r2SCAN run on RbCu2VS4 (space group Ama2) (remark: no self-trapped carrier was found) finished: self-trapped hole (STH) binding energy = 0.00 eV
HSE06 run on barium lanthanum gallium oxide (BaLaGaO4) (space group P2_12_12_1, no. 19) finished: theoretical energy band gap = 5.7 eV
r2SCAN run on LaNiIn intermetallic (space group P-62m, no. 189) finished: heat of formation = -0.5 eV/atom
TASK run on barium zinc oxide (BaZn2O3) (space group Cmc2_1, no. 36) finished: theoretical TASK lowest direct band gap minus fundamental band gap = 0.00 eV
HSE06 run on Sc3InS6 (space group R3) finished: theoretical Eg (direct) = 2.85 eV, theoretical band gap with SOC = 2.39 eV, D_calc = 3.43 g/cm^3, energy relative to competing phases = 49 meV per atom
r2SCAN run on titanium tin oxide (Ti3SnO8) (space group P2/m, no. 10) finished: compression modulus = 220 GPa
G0W0@r2SCAN run on Lu2Se2S (space group Immm, no. 71) finished: theoretical G0W0 band gap = 2.22 eV
PBEsol run on Zr6Pd7Al16 (space group Fm-3m), (100) surface finished: specific surface energy = 2.0 J/m^2
the study of doping limits (r2SCAN+rVV10, against HSE06's band edges) run on 8H-SiC (space group P6_3mc, no. 186) finished: n-type dopability limit below the conduction-band minimum (CBM) = -1.84 eV, EF − EV at the p-type doping limit = -0.67 eV, higher of the two doping limits, each measured into the gap from its band edge = -0.67 eV
r2SCAN+U run on rhodochrosite (MnCO3) (space group R-3c, no. 167) finished: maximum on-site magnetic moment = 4.31 Bohr magnetons, μ_0M_s = 0.00 T, energy gain of the FM state over the most stable alternative spin configuration = -11.1 meV per magnetic atom [experiment: ordered moment 5 μB (calcite, for Mn)]
r2SCAN run on MnNi4Ga3 (space group R-3m) finished: G = 53 GPa, E-modulus = 144 GPa
DD-r2SCANH with spin-orbit coupling run on Mg3ZnO4 (space group Pm-3m) finished: theoretical energy band gap = 5.9 eV
r2SCAN run on Sc3CoRu2 (space group Cmmm) finished: maximum on-site magnetic moment = 1.21 Bohr magnetons, μ_0M_s = 0.00 T, magnitude of the spin polarization at the Fermi level = 0.00 %, energy gain of the FM state over the most stable alternative spin configuration = -79 meV per magnetic atom
G0W0@r2SCAN run on CaFe2O4-type SrY2O4, atoms: as cut finished: theoretical G0W0 band gap = 6.07 eV [experiment: band gap 6.1 eV (vacuum-ultraviolet reflectance)]
r2SCAN+U, by a search for non-collinear orders run on Ba2CoO4 (space group P21/c) finished: total magnetic moment allowing for noncollinear order = 0.00 μB per formula unit
r2SCAN run on aluminum germanide (AlGe) (space group P2_1/c, no. 14), neutral V_{Ge} finished: vacancy formation energy of the most electronegative element = 2.06 eV, total magnetic moment difference (cell with one vacancy minus perfect cell) = 0.00 Bohr magnetons
r2SCAN run on LiYGa4 (space group P-6m2) finished: surface energy of the most stable facet and termination = 0.69 J/m^2, work function of the most stable termination of the lowest-energy surface = 2.92 eV
r2SCAN+rVV10 run on Sb2AsSe (space group R-3m, no. 166) finished: D_calc = 6.58 g/cm^3, energy relative to competing phases = 136 meV per atom, cohesive energy Ec = 2.83 eV/atom, density of states at the Fermi level = 0.66 per eV per atom
r2SCAN run on Ti2Cd intermetallic (space group I4/mmm, no. 139) finished: cell volume per atom = 18 Å³ per atom [experiment: volume 18.36 Å³/atom (diffraction)]
HSE06 run on silver lead oxide (Ag2PbO2) (space group C2/c, no. 15) finished: theoretical energy band gap = 2.5 eV
r2SCAN run on Hf6CN5 (space group C2/m, no. 12), isolated Ca solute atom finished: heat of solution of calcium on the hafnium sublattice = -1.37 eV, enthalpy of solution of Ca substituting for Hf at the solubility limit = 0.37 eV, volume change per Ca atom substituting for Hf = 3.5 Å^3
r2SCAN run on Sc11InAl12N24 (space group Pm), (10-1) surface finished: specific surface energy = 1.8 J/m^2
r2SCAN run on zirconium osmium oxide (Zr3OsO) (space group Cmcm, no. 63) finished: compression modulus = 174 GPa
r2SCAN run on monoclinic Nb6C5 (space group C2/m) finished: D_calc = 7.70 g/cm^3, energy relative to competing phases = 54 meV per atom, cohesive energy Ec = 7.62 eV/atom, density of states at the Fermi level = 0.35 per eV per atom
r2SCAN+rVV10 run on magnesium indium telluride (MgIn2Te4) (space group R-3m, no. 166) finished: cell volume per atom = 30 Å³ per atom
r2SCANh run on HoNiBi (space group F-43m) (remark: 4f levels left out) finished: theoretical energy band gap = 0.6 eV
r2SCAN run on Tb4Rh7As6 (space group Im-3m), (211) surface finished: specific surface energy = 1.4 J/m^2
PBEsol run on Sc3Al intermetallic (space group P6_3/mmc, no. 194) (remark: the magnetic order is undecided) finished: net spin moment = 0.1 μ_B/atom
HSE06 run on Ca2SF2 (space group P-3m1) finished: theoretical energy band gap = 4.8 eV
r2SCAN run on potassium scandium oxide (KScO2) (space group R-3m, no. 166) finished: G = 69 GPa, E-modulus = 172 GPa
r2SCAN+U+rVV10 run on bismuth nickel scandium oxide (Bi3Ni4ScO12) (space group P1, no. 1) finished: heat of formation = -1.5 eV/atom
r2SCAN, against HSE06's band edges run on indium tin selenide (In4SnSe4) (space group Pa-3, no. 205), K_{i} finished: ionization energy of the deepest defect level, measured from the nearer band edge = 0.22 eV